First-principles data

At the LDA level, Rb2Ga2SiGe [P-6m2] (+3% biaxial strain in the (0001) plane, other dimensions held) shows a theoretical bandgap energy of 0.0 eV.

According to r2SCAN-L, hexagonal diamond elemental tin has a theoretical bandgap energy of 0.0 eV. As measured, Sn (Fd-3m) has a band gap of 0 eV (at an unstated temperature).

According to MACE-MPA-0 (machine-learned potential), NiIrLa [Imma] has an atomic volume of 18 Å3/atom.

At the rVV10 level, AuAgS [P2_1/m] ((100) biaxial strain, ε = -1%) (remark: without LO-TO splitting) shows an ω_max(Γ) of 292 cm⁻¹.

According to r2SCAN, Ca3Se2Te [P-3m1] (under 1 GPa pressure) (remark: without LO-TO splitting) has an ω_max(Γ) of 252 cm⁻¹.

At the Hartree-Fock level, ordered Sn0.1Ge0.3Si0.6 [Imm2] ((100) biaxial strain, ε∥ = +3%, ε⊥ = 0) (remark: doubtful) shows a theoretical bandgap energy of 5.9 eV.

According to PBEsol, CaPb2S3 [P-3m1] has an elastic tensor component C13 of 46.29 GPa, an elastic tensor component C33 of 93.55 GPa, an elastic tensor component C44 of 49.29 GPa, a Poisson's ratio νH in the Hill approximation of 0.265, a polycrystalline longitudinal sound velocity of 4.145 km s⁻¹ and a transverse sound velocity vt of the polycrystalline aggregate of 2.345 km s⁻¹.

According to HSE06+D3, Mg2BrI3 [Pm] (+1.5% uniaxial strain along [010]) (remark: without LO-TO splitting) has an ω_max(Γ) of 272 cm⁻¹.

At the r2SCAN level, ordered Zr0.75Ti0.25O2 [P-43m] ((001) biaxial strain, ε = +1.6%) shows a mass per unit volume of 5.586 g cm⁻³, a ⟨dNN⟩ of 1.998 Å, a smallest first-neighbour distance of oxygen of 1.861 Å, a longest center-to-vertex distance in the O coordination polyhedron of 2.133 Å and a strain perpendicular to the (001) plane of -1.111 %.

According to PBEsol, TaHf3CN3 [P3m1] has a theoretical bandgap energy of 0.0 eV.

According to HSE06, TlCuPtMg [F-43m] has a heat of formation of -0.3 eV atom⁻¹.

At the r2SCAN level, AlScMgS4 [Imma] shows a heat of formation of -1.7 eV atom⁻¹.

According to PBEsol, Ga2AlB2P5 [R3m] has a modulus of rigidity (Hill average) of 65.24 GPa, a Young's modulus (Voigt–Reuss–Hill average) of 162.0 GPa, an elastic tensor component C11 of 188.8 GPa, an elastic tensor component C12 of 53.17 GPa and an elastic tensor component C13 of 52.10 GPa.

According to BLYP, MgAg2SiTe4 [I-42m] (remark: doubtful: it includes the strain energy of another functional's geometry) has a heat of formation of -0.3 eV atom⁻¹.

At the WC level, YCu4Ag [F-43m] shows an atomic volume of 15 Å3/atom.

According to HSE06, NbTiPb2O6 [P4/mmm] has a DOS within ~0.2 eV of EF of 0.203 states/eV per atom.

At the r2SCAN level, HgMg3SeTe3 [P3m1] shows a mass per unit volume of 4.729 g cm⁻³, a ⟨dNN⟩ of 2.722 Å, a lattice parameter a of 4.514 Å, a unit cell dimension c of 14.63 Å and a mean distance between the magnesium site and the 4 closest atoms of 2.741 Å.

At the HSE06 level, In4CuNi [P4/mmm] shows a theoretical bandgap energy of 0.0 eV.

According to HSE06, Ir3RuO8 [R-3] has a DOS within ~0.4 eV of EF of 0.491 states/eV per atom.

At the HSE06 level, wurtzite beryllium telluride (under 1 GPa pressure) (remark: without LO-TO splitting) shows an ω_max(Γ) of 524 cm⁻¹. Measurements on BeTe (F-43m) find a highest zone-centre phonon of 461 cm⁻¹ (film, Raman scattering).

At the HSE06 level, ZnPtAgHf [I-4m2] shows an elastic tensor component C13 of 144.1 GPa, an elastic tensor component C33 of 168.8 GPa, an elastic tensor component C44 of 47.08 GPa and a Poisson's ratio νH in the Hill approximation of 0.415.

According to HISS, Fe3W [Pm-3m] (remark: doubtful) has an atomic volume of 15 Å3/atom.

According to HSE06, Pb4SiGe3 [P3m1] (-1.5% biaxial strain in the (10-10) plane) has a DOS within ~0.2 eV of EF of 0.052 states/eV per atom, an energy relative to the unstrained structure of 4.214 meV per atom and an avg. in-plane stress (+ = tension) of -1.490 GPa.

At the PET-MAD-S 1.6 (machine-learned potential) level, Ag2Mg2Sr2Si3Ge [C2] shows an incompressibility of 60 GPa.